Computed values

Compound	Space group	Theory	Bandgap Eg (QSGW + vertex) [eV]	Smallest direct gap in vertex-corrected quasiparticle self-consistent GW [eV]	expt.
Sc2SeS2	Immm, orthorhombic	QSGW with the vertex	2.55	2.97	-
lithium zinc thiophosphate (LiZnPS4)	I-4, tetragonal	QSGW with the vertex	4.79	5.20	optical gap = 3.38 eV (at an unstated temperature)